Calculated properties

DFT-r2SCAN predicts that Na2BaAl4Si4 (No. 139) has a cell volume per atom of 22 A^3/atom. DFT-HSE06 predicts that Cs3Pb4CuF12 (No. 71) has a cell volume per atom of 21 A^3/atom. DFT-PBEsol predicts that TiTa2N3 (P-62m) has a cell volume per atom of 10 A^3/atom. DFT-HSE06 predicts that GaAl2RhO6 (No. 146) has a cell volume per atom of 9 A^3/atom. r2SCAN+rVV10 predicts that CuAsSe2 (Pca21) has a cell volume per atom of 25 A^3/atom. r2SCAN+rVV10 predicts that Cs2MgSiTe4 (No. 121) has a cell volume per atom of 37 A^3/atom. DFT-r2SCAN gives Cs2Pd3 (R-3m) a cell volume per atom of 34 A^3/atom. DFT-r2SCAN predicts that CsRbBa2Hf2Ta2O12 (No. 115) has a cell volume per atom of 14 A^3/atom. r2SCAN+rVV10 predicts that B6PoO12 (No. 148) has a cell volume per atom of 10 A^3/atom. DFT-r2SCAN predicts that Re7CN2 (No. 156) has a cell volume per atom of 12 A^3/atom. DFT-r2SCAN gives Ba3Mg4Si4 (Immm) a cell volume per atom of 26 A^3/atom. DFT-r2SCAN gives Zr4Hg2C3 (No. 164) a cell volume per atom of 16 A^3/atom. DFT-r2SCAN predicts that ScAlTe3 (No. 36) has a cell volume per atom of 33 A^3/atom. r2SCAN+rVV10 gives Rb15Ag8Tb8CuCl48 (No. 42) a cell volume per atom of 29 A^3/atom. DFT-r2SCAN predicts that Sn6Sb4OTe (No. 8) has a cell volume per atom of 29 A^3/atom. rev-vdW-DF2 predicts that MgAsTe2Br (No. 166) has a cell volume per atom of 28 A^3/atom. DFT-r2SCAN gives Eu2HfN3 (P-3m1) a cell volume per atom of 14 A^3/atom. HSE06+D3 gives AgRe8Te8Se8Cl31 (No. 1) a cell volume per atom of 26 A^3/atom. r2SCAN+U predicts that V13O33 (Cm) has a cell volume per atom of 15 A^3/atom. r2SCAN+rVV10 gives Tl2ReTc3O16 (No. 82) a cell volume per atom of 15 A^3/atom. DFT-r2SCAN predicts that Nb3P2N2 (P-6m2) has a cell volume per atom of 13 A^3/atom. DFT-HSE06 predicts that TiSn4O10 (P-1) has a cell volume per atom of 12 A^3/atom. DFT-HSE06 predicts that AcBiAl2O6 (No. 146) has a cell volume per atom of 11 A^3/atom. DFT-r2SCAN predicts that CaMn2GaSiTe6 (No. 159) has a cell volume per atom of 29 A^3/atom. r2SCAN+rVV10 predicts that ordered GeTe0.5Se0.5 (No. 166) has a cell volume per atom of 24 A^3/atom. DFT-r2SCAN gives Hf26Fe (No. 197) a cell volume per atom of 22 A^3/atom. DFT-r2SCAN gives TaO2 (No. 88) a cell volume per atom of 12 A^3/atom. In the lab, it shows a volume of 11.31 Å³/atom (diffraction). r2SCANh predicts that BaMg6Al6Ti2O20 (No. 148) has a cell volume per atom of 10 A^3/atom. DFT-r2SCAN predicts that B2O3 (No. 176) has a cell volume per atom of 12 A^3/atom. Measurements on B2O3 (P3121) find a volume of 9.05 Å³/atom (diffraction). DFT-r2SCAN gives V7Te (No. 200) a cell volume per atom of 14 A^3/atom. revTPSS predicts that Ac3InO (No. 221) has a cell volume per atom of 29 A^3/atom. r2SCAN+rVV10 gives Y5ZnSb3 (No. 193) a cell volume per atom of 25 A^3/atom.